DFT results

Buckingham (force field) gives anatase TiO2 (I41/amd) (-1.6% biaxial strain in the (100) plane) a strain energy Es of 7.608 meV/atom and an average in-plane stress (tensile positive) of -6.999 GPa.

MACE-MPA-0 (machine-learned potential) predicts that MgMn5Ir2 (Amm2) has a lowest Γ-point phonon frequency excluding acoustic modes (imaginary reported as negative) of 67.20 cm^-1.

GGA-PBEsol gives In₃P₂As (Cm) a calculated band-gap energy of 0.18 eV.

non-SCC DFTB (tight binding) predicts that silicon dioxide (Pna2₁) has a cell volume per atom of 13.9 Å³/atom. In the lab, SiO2 (P3221) shows a volume of 12.56 Å³/atom (diffraction).

GGA-PBEsol gives ordered Sn₀.₃₇₅Si₀.₁₂₅Ge₀.₅ (Cm) a unit-cell parameter a of 14.12 Å, a unit cell dimension b of 4.206 Å, a c-axis lattice parameter of 7.321 Å, a ρ of 5.233 g/cm^3, an avg. NN distance rNN of 2.526 Å and a conventional unit cell angle β of 99.87 °.

GGA-PBE gives trimagnesium diphosphide (P-3m1) (biaxial ε∥ = -1%, (0001) plane) (remark: doubtful: the cell isn't fully relaxed) a calculated band-gap energy of 1.37 eV. Experiment gives unstrained Mg3P2 (Ia-3) a band gap of 1.6 eV (approximate value).

LDA gives lanthanum aluminum oxide (P3m1) a cell volume per atom of 12.6 Å³/atom. Experiment gives LaAlO3 (Pm-3m) a volume of 11.08 Å³/atom (diffraction).

optB88-vdW gives FePS3 (C2/m) (+2.4% biaxial strain in the (001) plane) (remark: not the ground state) a maximum atom-resolved spin moment of 3.305 μ_B, a strain energy Es of 10.13 meV/atom and an average in-plane stress (tensile positive) of 3.345 GPa. Measurements on unstrained FePS3 (monoclinic layered, C2/m) find an ordered moment of 4.52 μB (single crystal, for Fe, 2 K, single-crystal neutron diffraction).

PET-OMat-S (machine-learned potential) predicts that MgCo₆Ge₆ (P6/mmm) has a cell volume per atom of 13.2 Å³/atom. Experimentally, it has a volume of 13.27 Å³/atom (diffraction).

PBE+D3(BJ) predicts that bismuth trisulfide (R-3m) has a cell volume per atom of 25.5 Å³/atom. In the lab, Bi2S3 (Pnma) shows a volume of 25.36 Å³/atom (diffraction).

HSE06@PBE gives β-AgI (P63mc) a calculated Eg (direct) of 2.451 eV. As measured, it has a band gap of 2.8 eV.

WC predicts that ilmenite-type magnesium metastannate (R-3) has a hole effective mass (harmonic mean over directions) of 1.924 mₑ.

PET-OMat-S (machine-learned potential) gives ScMgBiSb (P4/nmm) a cell volume per atom of 25.3 Å³/atom.

PET-MAD-S 1.6 (machine-learned potential) gives InGaTe2 (I4/mcm) a cell volume per atom of 30.8 Å³/atom.

LAK predicts that RhCu₂ (P-3m1) has an electronic DOS in a window of about ±0.2 eV centered on the Fermi energy of 0.772 states/eV per atom.

PET-OMat-S (machine-learned potential) gives AgCu₂AuSn₂ (I4mm) an elastic stiffness coefficient c44 of 31.27 GPa, a ν_VRH of 0.354, a longitudinal sound velocity vl (polycrystalline) of 3.399 km s⁻¹, a S-wave velocity of the polycrystalline material of 1.613 km s⁻¹ and a θD from the mean sound velocity of 203.5 K.